{"compound": "(10-11)-oriented rhombohedral In3Se2 surface", "space_group": "R-3m", "system": "7.0 Å thick", "method": "HSE06 hybrid DFT", "density of states within about 0.2 eV of the Fermi level [states/eV per atom]": 0.408}
{"compound": "Ag2Zn8Ga", "space_group": "C2/m", "system": "(001) surface, 12.7 Å film", "method": "HSE06 hybrid DFT", "work function [eV]": 4.22}
{"compound": "AgCuAl2S4", "space_group": "I-42m", "system": "(100) surface, 8.0 Å film", "method": "GGA-PBEsol", "calculated band gap [eV]": 0.85}
{"compound": "orthorhombic In2SSe", "space_group": "Imm2", "method": "PBEsol+D3(BJ)", "remark": "doubtful: it includes the strain energy of another functional's geometry", "formation energy [eV per atom]": -0.52}
{"compound": "CsLiAg2Br4", "space_group": "I222", "method": "BLYP", "hole mass (harmonic mean over directions) [m_e]": 0.907}
{"compound": "MgLaNO", "space_group": "Pca21", "system": "(100) surface, 11.4 Å film", "method": "HSE06 hybrid DFT", "electron affinity [eV]": 1.49}
{"compound": "tetragonal CuNbPtRh", "space_group": "I-4m2", "system": "nickel-on-platinum substitution (NiPt), substituted fraction x = 1/8", "method": "GGA-PBEsol", "density of states within about 0.4 eV of the Fermi level [states/eV per atom]": 0.442}
{"compound": "tetragonal Ag3La4Pd", "space_group": "P4/mmm", "system": "gold-on-silver substitution (AuAg) (14-fold site), substituted fraction x = 1/12", "method": "PET-OMAD-S (machine-learned potential)", "substitution energy [eV]": -1.07}
{"compound": "Hf2RhAu3", "space_group": "P4mm", "system": "Sc substituting for Hf (next to 6 Au and 4 Rh), 1 in 8", "method": "MS1", "density of states within about 0.4 eV of the Fermi level [states/eV per atom]": 0.412}
{"compound": "(1 1 0)-oriented tetragonal MgRhZr2 surface", "space_group": "P4mm", "system": "9.1 Å thick", "method": "v2-sregTM", "density of states within about 0.2 eV of the Fermi level [states/eV per atom]": 0.820}
{"compound": "trigonal Bi4GeTe7", "space_group": "P-3m1", "system": "nickel-on-bismuth substitution (NiBi) (site 2 of 2), substituted fraction x = 1/12", "method": "r2SCAN meta-GGA", "remark": "doubtful: the moment doesn't fit the electron count, so bands are partly filled on this k-mesh", "net spin moment of the cell [μB]": 1.127, "largest spin moment on one atom [μB]": 1.015}
{"compound": "Fe2Pt5Ni5", "space_group": "C2/m", "system": "neutral Ni vacancy (next to 4 Ni and 8 Pt), 36-atom cell", "method": "GGA-PBEsol", "density of states within about 0.4 eV of the Fermi level [states/eV per atom]": 1.216, "spin polarisation near the Fermi level [%]": -29.54, "net spin moment of the cell [μB]": 31.08, "largest spin moment on one atom [μB]": 2.984}
{"compound": "ilmenite-type LiNbO3", "system": "silicon-on-oxygen substitution (SiO), substituted fraction x = 1/24", "method": "HSE06 hybrid DFT", "substitution energy [eV]": 7.12}
{"compound": "rhombohedral Bi2Li4Sr", "space_group": "R-3m", "method": "HSE12", "calculated band gap [eV]": 1.15}
{"compound": "hexagonal Bi2O9Si3", "space_group": "P63/m", "system": "tungsten-on-silicon substitution (WSi), substituted fraction x = 1/6", "method": "r2SCAN meta-GGA", "net spin moment of the cell [μB]": 2}
{"compound": "orthorhombic CdCs2Te2", "space_group": "Ibam", "method": "r2SCAN meta-GGA", "calculated band gap [eV]": 2.43}
{"compound": "tetragonal Co5Mn2Ni", "space_group": "I4/mmm", "system": "lithium-on-manganese substitution (LiMn), substituted fraction x = 1/8", "method": "r2SCAN meta-GGA", "density of states within about 0.4 eV of the Fermi level [states/eV per atom]": 0.839, "spin polarisation near the Fermi level [%]": -60.66, "net spin moment of the cell [μB]": 63.09, "largest spin moment on one atom [μB]": 3.538}
{"compound": "orthorhombic O3SnZn", "space_group": "Pnma", "method": "GGA-PBEsol", "volume [Å³ per atom]": 11.1}
{"compound": "UCuBi2", "space_group": "P4/nmm", "method": "mTASK", "remark": "not the ground state", "calculated band gap [eV]": 0.00}
{"compound": "(11-20)-oriented rhombohedral Cd4Se2Te3Zn surface", "space_group": "R3m", "system": "8.8 Å thick", "method": "HSE06 hybrid DFT", "calculated smallest direct gap [eV]": 2.217}
{"compound": "trigonal Al3As4In3N2", "space_group": "P3m1", "system": "germanium-on-arsenic substitution (GeAs) (site 3 of 4), substituted fraction x = 1/12", "method": "HSE06 hybrid DFT", "density of states within about 0.4 eV of the Fermi level [states/eV per atom]": 0.099}
{"compound": "rhombohedral GeLa8P3Te4", "space_group": "R-3m", "system": "sulfur-on-tellurium substitution (STe) (site 1 of 2), substituted fraction x = 1/8", "method": "GGA-PBEsol", "density of states within about 0.4 eV of the Fermi level [states/eV per atom]": 0.371}
{"compound": "(0 0 1)-oriented monoclinic AuCl4K surface", "space_group": "P21/c", "system": "12.0 Å thick", "method": "HSE03", "ionization energy [eV]": 7.35}
{"compound": "tetragonal KNaO5SmTa", "space_group": "P4/nmm", "method": "r2SCAN meta-GGA", "magnetic moment [μB per atom]": 0.56}
{"compound": "hexagonal Ag3Gd3GeSi2", "space_group": "P-62m", "method": "r2SCAN meta-GGA", "density of states within about 0.4 eV of the Fermi level [states/eV per atom]": 0.192, "spin polarisation near the Fermi level [%]": 4.01, "shear modulus (Hill average) [GPa]": 53.17, "Young's modulus (Hill average) [GPa]": 133.0, "elastic constant C11 [GPa]": 145.5, "elastic constant C12 [GPa]": 47.17}
{"compound": "tetragonal CoHfSi2Zr", "space_group": "I-4m2", "method": "PET-OMat-S (machine-learned potential)", "volume [Å³ per atom]": 16.5}
{"compound": "MgSnN2", "space_group": "I-42d", "system": "(110) surface, 3.4 Å film", "method": "HSE06 hybrid DFT", "calculated band gap [eV]": 2.25, "measured": "bulk MgSnN2 (alloy, Fm-3m): band gap 2.3 eV"}
{"compound": "orthorhombic O2Se", "space_group": "Pmc21", "system": "phosphorus-on-selenium substitution (PSe) (site 2 of 2), substituted fraction x = 1/8", "method": "rVV10", "remark": "doubtful: the cell isn't fully relaxed", "substitution energy [eV]": -1.87}
{"compound": "(0 1 0)-oriented orthorhombic Cu2GeSSe2 surface", "space_group": "Imm2", "system": "11.5 Å thick", "method": "mBEEF", "density of states within about 0.2 eV of the Fermi level [states/eV per atom]": 0.151}
{"compound": "tetragonal Cu2Li2S4Ti", "space_group": "I-42m", "method": "HSE06 hybrid DFT", "volume [Å³ per atom]": 19.2}
{"compound": "HfSe4Te", "system": "freestanding sheet", "method": "TASK", "ionization energy [eV]": 5.80}
{"compound": "trigonal IMgO6Tl", "space_group": "P312", "system": "neutral helium interstitial (He_i), 27-atom simulation cell, with respect to the elemental phases", "method": "MACE-MPA-0+D3(BJ) (machine-learned potential)", "formation energy [eV]": 0.29}